Calculated properties

When Cs2SiF6 (Fm-3m) is measured, the volume is 19.52 Å³/atom (diffraction). Cs2SiF6 (space group Fm-3m) was studied in r²SCAN+rVV10, where its volume per atom equals 19 Å^3/atom.
Zr21Ta14C35O (space group R3) (no spin) was studied in DFT (r2SCAN), where its volume per atom equals 12 Å^3/atom.
Within r²SCAN+rVV10, BaSnO$_2$ (space group P2$_1$/c, no. 14) is found to have a volume per atom of 19 Å^3/atom.
Measurements on Nb (Im-3m) find a volume of 18.56 Å³/atom (diffraction). Within DFT (r2SCAN), niobium metal (space group Im$\bar{3}$m, no. 229) is found to have a volume per atom of 18 Å^3/atom.
Experiment gives ZnAl2Se4 (I-4) a volume of 23.58 Å³/atom (diffraction). ZnAl2Se4 (space group I-4) was studied in DFT (r2SCAN), where its volume per atom equals 24 Å^3/atom.
Al$_4$As$_3$N (space group P$\bar{4}$3m, no. 215) was studied in DFT (r2SCAN), where its volume per atom equals 19 Å^3/atom.
Bi4Te3Se3 (space group R3m) was studied in vdW-DF-cx, where its volume per atom equals 31 Å^3/atom.
Within r²SCAN+rVV10, TlVCl$_3$ (space group P6$_3$/mmc, no. 194) is found to have a volume per atom of 24 Å^3/atom.
Experimentally, FeSi2 (Cmce) has a volume of 12.54 Å³/atom (diffraction). iron disilicide (space group Cmce, no. 64) was studied in r²SCAN+rVV10, where its volume per atom equals 12 Å^3/atom.
Within HSEsol, Cu$_8$In$_7$CrSe$_8$S$_8$ (space group C2, no. 5) is found to have a volume per atom of 22 Å^3/atom.
La8Sc7CrO24 (space group P-1) was studied in hybrid DFT (HSE06), where its volume per atom equals 13 Å^3/atom.
Cu$_8$In$_4$Al$_4$Te$_{15}$Se (space group P1, no. 1) was studied in HSEsol, where its volume per atom equals 28 Å^3/atom.
Within DFT (r2SCAN), ZrCoSiH (space group P4/nmm, no. 129) is found to have a volume per atom of 11 Å^3/atom.
In the lab, CaCrF6 (R-3) shows a volume of 14.54 Å³/atom (diffraction). Within r²SCAN+U, CaCrF$_6$ (space group R$\bar{3}$, no. 148) is found to have a volume per atom of 14 Å^3/atom.
HoNi2Al5 (space group Immm) was studied in DFT (r2SCAN), where its volume per atom equals 16 Å^3/atom.
Experimentally, CaBi2Ta2O9 (Cmc21) has a volume of 13.21 Å³/atom (diffraction). orthorhombic calcium bismuth tantalate was studied in DFT (r2SCAN), where its volume per atom equals 13 Å^3/atom.